Calculated properties

VBO3 (space group #15) by GGA-PBE -> magnetic moment 0.0 μB per atom; vs experiment: VBO3 (R-3c): saturation moment per atom = 0.362 μB (single crystal, static magnetisation)